Simulation summary

At the B3PW91 level, substitutional Hf on the Ti site (HfTi) (5-fold site) in monoclinic Ti3SiO8 in Cm, no. 8 (1 out of 9) shows a calculated largest energy gap near the Fermi level of 4.731 eV and a calculated occupied-unoccupied gap of 4.731 eV.

According to HSE06, neutral interstitial Se (Se_i) in orthorhombic ordered PbS0.25Se0.75 in Pmm2, no. 25 (32-atom host supercell) has a calculated largest energy gap near the Fermi level of 0.628 eV and a calculated occupied-unoccupied gap of 0.628 eV.

According to DD-RSH-CAM, triclinic InGeBr3 in P-1, no. 2 has a calculated largest energy gap near the Fermi level of 2.373 eV and a calculated occupied-unoccupied gap of 2.373 eV.

At the HSE06 level, substitutional In on the Ti site (InTi) in tetragonal TiS2 in I41/amd, no. 141 (1 out of 8) shows a calculated largest energy gap near the Fermi level of 0.393 eV and a calculated occupied-unoccupied gap of 0.000 eV. Experiment gives undoped TiS2 (P-3m1) a band gap of 0.2 eV (approximate, degenerate semiconductor).

According to r2SCANh, Ba2OsH6 in Fm-3m has a calculated largest energy gap near the Fermi level of 2.949 eV and a calculated occupied-unoccupied gap of 2.949 eV.

According to LDA, orthorhombic B4PAs2Sb in Pmm2, no. 25 has a calculated largest energy gap near the Fermi level of 0.642 eV and a calculated occupied-unoccupied gap of 0.642 eV.

At the SOGGA level, triclinic InGa6P7 in P1, no. 1 shows a calculated largest energy gap near the Fermi level of 1.477 eV and a calculated occupied-unoccupied gap of 1.477 eV.

At the AM05 level, substitutional Na on the Cd site (NaCd) in rhombohedral CdAl2SnO6 in R3, no. 146 (1 out of 7) shows a calculated largest energy gap near the Fermi level of 2.374 eV and a calculated occupied-unoccupied gap of 0.000 eV.

At the HISS level, a neutral O monovacancy (VO) (6-fold site) in tetragonal Ba3Er2O5Cl2 in I4/mmm, no. 139 (24-atom host supercell) shows a calculated largest energy gap near the Fermi level of 2.580 eV, a calculated occupied-unoccupied gap of 1.134 eV, a total magnetization of the cell of 12 μ_B and a largest atomic spin magnetic moment of 2.963 μ_B.

At the LDA level, substitutional N on the C site (NC) in triclinic H3Sn2PCO3Cl2 in P-1, no. 2 (1 out of 4) shows a calculated largest energy gap near the Fermi level of 2.313 eV and a calculated occupied-unoccupied gap of 0.000 eV.

At the DD-r2SCANH level, monoclinic NaSrBO3 in P21/c, no. 14 shows a calculated largest energy gap near the Fermi level of 7.712 eV and a calculated occupied-unoccupied gap of 7.712 eV.

According to HSE06, a neutral N monovacancy (VN) in tetragonal ordered Ga0.75Al0.25N in I-42m, no. 121 (32-atom host supercell) has a calculated largest energy gap near the Fermi level of 2.105 eV, a calculated occupied-unoccupied gap of 0.000 eV, a total magnetization of the cell of 1 μ_B and a largest atomic spin magnetic moment of 0.115 μ_B. Measurements on Ga0.75Al0.25N (alloy) find an optical gap of 4.2 eV (film, nanostructure, 10 K, approximate absorption edge, waveguide layer in GaN quantum dot heterostructure, photoluminescence excitation).

According to HSE06, substitutional Bi on the Sn site (BiSn) in rhombohedral Cd2HfSnO6 in R3, no. 146 (1 out of 4) (remark: doubtful: a hybrid seldom loses a moment, so this one has probably kept a false state from its start) has a calculated largest energy gap near the Fermi level of 1.697 eV, a calculated occupied-unoccupied gap of 0.000 eV, a total magnetization of the cell of 0.000 μ_B and a largest atomic spin magnetic moment of 0.000 μ_B.

According to HSE06, a neutral Cd vacancy (site 2 of 5) in Cd5Zn2S6Se in R3m (42-atom cell) (remark: doubtful: the moment doesn't fit the electron count, so bands are partly filled on this k-mesh) has a calculated largest energy gap near the Fermi level of 1.723 eV, a calculated occupied-unoccupied gap of 0.000 eV, a total magnetization of the cell of 1 μ_B and a largest atomic spin magnetic moment of 0.181 μ_B.

According to r2SCAN50, triclinic ordered Hg0.625Zn0.375Te in P1, no. 1 has a calculated largest energy gap near the Fermi level of 2.656 eV and a calculated occupied-unoccupied gap of 2.656 eV.

At the optB88-vdW level, substitutional Te on the Ge site (TeGe) in argutite (GeO2) (6.25% Te doping) shows a calculated largest energy gap near the Fermi level of 1.046 eV and a calculated occupied-unoccupied gap of 1.046 eV. As measured, undoped GeO2 (rutile, P42/mnm) has a band gap of 4.68 eV (10 K, optical absorption).

At the DD-r2SCANH level, S substituting for Cl (site 2 of 3) in YBiCl6 in C2 (1 in 24) (remark: doubtful) shows a calculated largest energy gap near the Fermi level of 3.495 eV.

At the r²SCAN level, substitutional Sn on the In site (SnIn) in rhombohedral ordered Sc0.6In0.2Ga0.2N in R3m, no. 160 (1 out of 4) shows a calculated largest energy gap near the Fermi level of 0.966 eV and a calculated occupied-unoccupied gap of 0.000 eV.

At the HSE12 level, monoclinic In4Al3As4Sb3 in Cm, no. 8 shows a calculated largest energy gap near the Fermi level of 0.244 eV and a calculated occupied-unoccupied gap of 0.244 eV.

At the MS0 level, neutral antisite S on the Bi sublattice (SBi) in triclinic SrBiBS4 in P-1, no. 2 (28-atom host supercell) shows a calculated largest energy gap near the Fermi level of 1.022 eV and a calculated occupied-unoccupied gap of 0.733 eV.

According to HISS, Cd substituting for Ni in Ni2SiO4 in Fd-3m (1 in 8) has a calculated largest energy gap near the Fermi level of 5.741 eV, a calculated occupied-unoccupied gap of 5.741 eV, a total magnetization of the cell of 14 μ_B and a largest atomic spin magnetic moment of 1.774 μ_B.

According to HISS, a sheet of ZrTi3Se8 (remark: doubtful) has a calculated largest energy gap near the Fermi level of 0.741 eV.

At the GGA-PBEsol level, substitutional C on the Si site (CSi) in wurtz-stannite MgCu2SiSe4 (1 out of 4) shows a calculated largest energy gap near the Fermi level of 0.756 eV and a calculated occupied-unoccupied gap of 0.756 eV.

According to HSE06, neutral antisite vanadium on the Ti sublattice in tetragonal VTiTaO6 in P42nm, no. 102 (36-atom host supercell) (remark: doubtful: the result may owe much to the strain of another method's geometry) has a calculated largest energy gap near the Fermi level of 1.364 eV and a calculated occupied-unoccupied gap of 1.364 eV.